{"compound": "calcium nickel silicide CaNiSi", "space_group": "P4/nmm", "method": "r²SCAN", "bulk modulus B0 [GPa]": 68}
{"compound": "barium silver telluride Ba₃Ag₂Te₄", "space_group": "C2/m", "method": "r2SCAN+rVV10", "bulk modulus B0 [GPa]": 36}
{"compound": "dichromium phosphide", "space_group": "P6̄2m", "method": "r²SCAN", "bulk modulus B0 [GPa]": 106}
{"compound": "LaNi4ZnGa2", "space_group": "R-3m", "method": "r²SCAN", "bulk modulus B0 [GPa]": 118}
{"compound": "cesium lithium chromium fluoride Cs₂LiCr₃F₁₂", "space_group": "R3̄m", "method": "r2SCAN+U", "bulk modulus B0 [GPa]": 50}
{"compound": "HfIrPt2", "space_group": "P4/mmm", "method": "r²SCAN", "bulk modulus B0 [GPa]": 268}
{"compound": "HfTiAg₂ intermetallic", "space_group": "P4mm", "method": "r²SCAN", "bulk modulus B0 [GPa]": 120}
{"compound": "LaRhPdAu intermetallic", "space_group": "Pmmm", "method": "r²SCAN", "bulk modulus B0 [GPa]": 125}
{"compound": "calcium bismuth gold selenide CaBiAuSe₃", "space_group": "P2₁/m", "method": "r2SCAN+rVV10", "bulk modulus B0 [GPa]": 52}
{"compound": "K3TaS4", "space_group": "Pnma", "method": "r2SCAN+rVV10", "bulk modulus B0 [GPa]": 22}
{"compound": "Pt₄Zn₃Al intermetallic", "space_group": "I4/mmm", "method": "r²SCAN", "bulk modulus B0 [GPa]": 200}
{"compound": "AsP₅", "space_group": "Cm", "method": "r2SCAN+rVV10", "bulk modulus B0 [GPa]": 32}
{"compound": "Bi₂TeS₂", "space_group": "R3m", "method": "r2SCAN+rVV10", "bulk modulus B0 [GPa]": 34}
{"compound": "FeMnSbO₆", "space_group": "P4₂nm", "method": "r2SCAN+U", "bulk modulus B0 [GPa]": 219}
{"compound": "YBiCr2O6", "space_group": "R3", "method": "r2SCAN+U", "bulk modulus B0 [GPa]": 157}
{"compound": "strontium tetraphosphate", "space_group": "P1̄", "method": "r²SCAN", "bulk modulus B0 [GPa]": 62}
{"compound": "DyNi2Si2", "space_group": "I4/mmm", "method": "r²SCAN", "bulk modulus B0 [GPa]": 148}
{"compound": "Sc3C4", "space_group": "P4/mnc", "method": "r²SCAN", "bulk modulus B0 [GPa]": 143, "experiment": "bulk modulus 144 GPa"}
{"compound": "strontium ruthenium tantalum oxide Sr₂RuTaO₆", "space_group": "Fm3̄m", "method": "r²SCAN", "bulk modulus B0 [GPa]": 192}
{"compound": "Hf2SeS3", "space_group": "P-3m1", "method": "r2SCAN+rVV10", "bulk modulus B0 [GPa]": 37}
{"compound": "strontium iridium tin germanide SrIrSn₂Ge", "space_group": "I4mm", "method": "r²SCAN", "bulk modulus B0 [GPa]": 77}
{"compound": "Ba₂Ru₂Ga₅ intermetallic", "space_group": "P4/mmm", "method": "r²SCAN", "bulk modulus B0 [GPa]": 56}
{"compound": "Sc8As3SeS4", "space_group": "R-3m", "method": "r²SCAN", "bulk modulus B0 [GPa]": 96}
{"compound": "V₂CuBaNa₂O₈", "space_group": "C2/c", "method": "r²SCAN", "bulk modulus B0 [GPa]": 73}